Calculated properties

| compound | space group | case | functional | remark | result | experiment |
|---|---|---|---|---|---|---|
| hexagonal Ta-Cu compound Ta4Cu3(20-21) | P6/mmm | - | DFT-r2SCAN | - | specific surface energy 2.58 J/m² | - |
| monoclinic Dy2PdGe (dysprosium palladium germanide) | P21/m | (100) slab | the study of a molecule's splitting in DFT (r2SCAN, on a path from the gas that only a learned potential relaxed) | on (100) | r2SCAN activation energy for H2S dissociation from the gas phase 0.00 eV | - |
| orthorhombic chromium(III) molybdate | - | - | r2SCAN+U | - | calculated smallest direct band-gap energy Eg,dir 2.96 eV; calculated band gap including spin-orbit coupling 2.92 eV | - |
| orthorhombic La3ZnO (lanthanum zinc oxide) | Cmcm | - | r2SCAN+rVV10 | - | formation energy -1.35 eV/atom | - |
| monoclinic Zn3Se2S | Cc | - | DFT-r2SCAN | - | ρ 4.94 g cm⁻³; decomposition energy ΔEd (compound minus competing phases) 5 meV per atom; cohesive energy per atom 2.95 eV/atom | - |
| TaNiAl | Amm2 | - | DFT-r2SCAN | the magnetic order is undecided | net magnetic moment μ 0.00 Bohr magnetons per atom | - |
| dimanganese silicate olivine | - | - | r2SCAN+U+rVV10 | - | K0 133 GPa | bulk modulus = 128.8 GPa (ultrasonic resonance) |
| La2Bi | I4/mmm | (114) surface | DFT-r2SCAN | - | electron work function 2.83 eV | - |
| ScPtSi2 | Pnma | - | DFT-r2SCAN | - | mean E_vac for a set of vacancies 2.11 eV | - |
| HgCdAsCl | Pmma | - | DFT-HSE06 | - | calculated smallest direct band-gap energy Eg,dir 2.05 eV; calculated band gap including spin-orbit coupling 2.01 eV | - |
| orthorhombic V16CSe15 | Fmm2 | - | DFT-r2SCAN | - | formation energy -0.95 eV/atom | - |
| cubic perovskite strontium titanium trioxide | - | - | r2SCANh | - | calculated Eg 3.11 eV | band gap = 3.2 eV (bulk) |
| hexagonal InZr3N2 (indium zirconium nitride) | P-6m2 | - | DFT-r2SCAN | - | ρ 7.37 g cm⁻³; decomposition energy ΔEd (compound minus competing phases) 70 meV per atom; cohesive energy per atom 6.24 eV/atom; N(EF) 0.66 per eV per atom | - |
| trigonal Zr-Mn-Cu compound Zr8MnCu | P-3m1 | - | DFT-r2SCAN | - | formation energy 0.10 eV/atom | - |
| triclinic Mg16Sn8Ge8P31N(20-3) | P1 | - | DFT-r2SCAN | - | specific surface energy 0.83 J/m² | - |
| NiPtSi2 | P21/m | interstitial O | DFT-r2SCAN | - | binding energy Eb of one inserted O atom 0.94 eV; ΔV_rel(O_i) 10.8 Å^3; ΔM_tot of the cell on adding one O atom 0.00 μB | - |